Simulation summary

* monoclinic Cu6Ni3S20W4 in C2: r2SCAN+rVV10 volume 17.0 Å³ per atom
* orthorhombic NbPd3Te3 in Pmmn: r2SCAN+rVV10 volume 22.1 Å³ per atom
* wurtzite LiBr in P63mc: r2SCAN volume 25.0 Å³ per atom [expt.: LiBr (Fm-3m): volume 20.81 Å³/atom (diffraction)]
* Ba3BiSnO4 in P4/nmm: r2SCAN volume 21.6 Å³ per atom
* monoclinic MoNb2O6 in P21/c: r2SCAN volume 11.7 Å³ per atom
* hexagonal Ba3H5 in P63/mcm: r2SCAN volume 19.8 Å³ per atom
* ZrNiCu2 in Pm: r2SCAN volume 13.8 Å³ per atom
* rhombohedral O12V7 in R3c: r2SCAN+U volume 10.5 Å³ per atom
* triclinic GeLaP2 in P-1: r2SCAN+rVV10 volume 23.7 Å³ per atom
* monoclinic O4TiZr in P2/c: r2SCAN volume 10.6 Å³ per atom
* monoclinic Au2RuTe3 in Pm: r2SCAN+rVV10 volume 23.7 Å³ per atom
* monoclinic F3Li6Mn2O5 in Cc: r2SCAN+U volume 8.4 Å³ per atom
* orthorhombic Mn6OsTc in Amm2: r2SCAN volume 13.8 Å³ per atom
* triclinic FeGeScSe5 in P-1: r2SCAN+rVV10 volume 23.4 Å³ per atom
* hexagonal BMn2 in P6222: r2SCAN volume 9.2 Å³ per atom [expt.: BMn2 (I4/mcm): volume 9.29 Å³/atom (diffraction)]
* orthorhombic P4W in Pmc21, no spin: r2SCAN+rVV10 volume 17.4 Å³ per atom